{"formula": "In9Mg2Sr3", "sg": "C2/m", "xc": "r2SCAN", "lattice constant a [Å]": 15.24, "lattice constant b [Å]": 10.99, "lattice constant c [Å]": 4.856}
{"formula": "ilmenite-type TiMgO3", "xc": "PBEsol", "volume [Å³/atom]": 10.2, "measured": "volume 10.25 Å³/atom (diffraction)"}
{"formula": "Zr2BiNaO6", "sg": "C2/m", "case": "neutral V_Zr, 30-site supercell", "xc": "HISS", "calculated widest gap near the Fermi level [eV]": 3.050, "calculated gap between filled and empty levels [eV]": 3.050}
{"formula": "Ir3Sc5", "sg": "P6_3/mcm", "xc": "r2SCAN", "density of states within about 0.4 eV of the Fermi level [states/eV per atom]": 0.741}